compound; symmetry; experiment; method; atomic volume [Å3/atom]
h-tungstic oxide; P6/mmm; volume 14.99 Å³/atom (diffraction); r2SCAN; 14.9